## rock-salt ZrN, [001] axis strained uniaxially by +1.2%
HSEsol results
computed band gap: 0.00 eV
measured: unstrained ZrN (NaCl type, Fm-3m): band gap = 0 eV (a metal, no gap)

## Li₇P (Fm3̄m)
LDA (VWN) results
computed band gap: 0.00 eV

## AgCuAsO₄ (I4̄), [100]–[001] shear strain: +1.5%
HISS results
remark: doubtful: it relaxed to a cell whose proportions differ from the given one's by over 8%
net magnetic moment: 0.14 μB per atom

## Al₆As₅Sb (P4̄m2)
r2SCAN results
remark: doubtful
hole mass (harmonic mean over directions): 0.299 m_e

## RuIr2Zn6Pd3 (Cmmm)
r2SCAN+rVV10 results
computed band gap: 0.00 eV

## ordered GaTe₀.₂₅S₀.₇₅ (P3m1), (0001) biaxial strain, ε = -2.25%
vdW-DF2 results
remark: without LO-TO splitting
highest zone-center phonon frequency: 313 cm⁻¹

## ZrSn₂S₂Se₄ (C2/m)
rev-vdW-DF2 results
volume: 25.6 Å³ per atom

## Ca₂PdO₄ (Cmmm)
vdW-DF3-opt1 results
volume: 14.1 Å³ per atom

## La₂SnSe (P4/mmm)
HSE06 results
elastic constant C13: 17.11 GPa
elastic constant C33: 148.8 GPa
elastic constant C44: 23.61 GPa
Poisson's ratio (Hill average): 0.261
longitudinal speed of sound in a polycrystal: 4.060 km/s
transverse speed of sound in a polycrystal: 2.310 km/s

## TiNb₃B₄ (Pmm2)
PET-OMAD-S (machine-learned potential) results
shear modulus (Hill average): 171.8 GPa
Young's modulus (Hill average): 409.1 GPa
Poisson's ratio (Hill average): 0.190
longitudinal speed of sound in a polycrystal: 8.029 km/s
transverse speed of sound in a polycrystal: 4.965 km/s
elastic Debye temperature: 732.7 K

## SbAlF₆ (R3̄)
RPA@r2SCAN results
formation energy: -2.98 eV per atom

## SrAl₂SnSi (I4mm)
PBEsol results
resistivity at 300 K: 34.2 μΩ cm

## MoPt₂Au₂ (P3̄m1), [11̄00] axis strained uniaxially by +1%
r2SCAN results
volume: 16.3 Å³ per atom

## Mg3CuGa3Ge2 (P-62m)
r2SCAN results
volume: 17.3 Å³ per atom

## InPO₄ (Cmcm), in the unit cell of BiPO₄
r2SCAN+D3(BJ) results
static dielectric constant: 28.9

## Sc₃Co₂Ga (P4/mmm), [001] axis strained by -3.6%, remaining dimensions unchanged
r2SCAN results
lowest optical phonon at the zone centre (negative if imaginary): 112.7 cm⁻¹

## Na₂CdSnTe₄ (I4̄)
HSE06 results
computed band gap: 1.92 eV

## ordered In₀.₂₅Al₀.₇₅As₀.₅Sb₀.₅ (R3m)
PBEsol results
transverse speed of sound in a polycrystal: 2.597 km/s
elastic Debye temperature: 286.0 K

## CaPdSi (P4/nmm)
HSE06 results
volume: 20.6 Å³ per atom

## 4H-ZnS (P63mc), -0.8% uniaxial strain along [0001]
WC results
volume: 19.0 Å³ per atom
measured: unstrained ZnS (4-layer polytype, P63mc): volume = 19.81 Å³/atom (diffraction)

## Hf4CuZn (P4/mmm)
OFR2 results
formation energy: -0.17 eV per atom

## HgGaI (P3m1)
r2SCAN+rVV10 results
density of states within about 0.2 eV of the Fermi level: 0.027 states/eV per atom
shear modulus (Hill average): 9.02 GPa
Young's modulus (Hill average): 23.34 GPa
elastic constant C11: 34.06 GPa
elastic constant C12: 12.71 GPa
elastic constant C13: 14.76 GPa

## ordered TiPtSn₀.₇₅Si₀.₂₅ (Pmm2)
PET-OMat-S (machine-learned potential) results
lowest optical phonon at the zone centre (negative if imaginary): 73.46 cm⁻¹
mean lattice thermal conductivity at 300 K: 12.88 W/(m K)
mean lattice thermal conductivity at 300 K with a single isotope of each element: 13.10 W/(m K)

## NaInF₂Cl₂ (P4/mmm)
TM results
volume: 23.0 Å³ per atom